DFT results

Calculations on altaite (PbTe) with PW91 yield a volume of 35.1 Å³/atom. Measurements on it find a volume of 29.18 Å³/atom (diffraction).
Calculations on a (100)-oriented LaPdGa3 surface in I-4m2 (8.5 Å film) with vdW-DF-cx (remark: doubtful: it includes the strain energy of another functional's geometry) yield a surface energy of 1.33 J/m2.